Computed values

Q: What does DFT-PBE give for NiAl₇ (Cmmm) (-3% uniaxial strain along [100])?
A: The cell parameter a is 7.441 Å, the cell length b is 11.92 Å, the unit-cell parameter c is 2.777 Å, the mass per unit volume is 3.339 g/cm³, the mean distance to the closest neighbouring atom is 2.613 Å and the shortest Al–X distance (X in the first shell) is 2.544 Å.

Task: estimate the DFT-PBE result for Ba2ZrTiO6 (P4/mmm) (+2% biaxial strain in the (100) plane) (remark: doubtful).
Answer: orientationally averaged effective hole mass (harmonic average) 1.283 m_0

In experiments on YNbO4 (monoclinic fergusonite, C2/c), the band gap is 4.55 eV (powder, UV-vis diffuse reflectance).
Task: estimate the DFT-PBE result for YNbO₄ (P4̄m2).
Answer: computed band gap Eg 1.62 eV

Task: estimate the PET-OMAD-S (machine-learned potential) result for GaVC2 (P3m1).
Answer: mean atomic volume 11.9 Å³ per atom